{"compound": "B2 MgAu", "space_group": "Pm-3m", "method": "optB88-vdW", "volume per atom [Å³ per atom]": 18, "measured": "volume = 17.48 Å³/atom (diffraction)"}
{"compound": "γ-TiAl", "method": "GGA-PBEsol", "enthalpy of formation [eV per atom]": -0.4, "measured": "formation enthalpy = -72.7 kJ/mol, or -0.377 eV per atom"}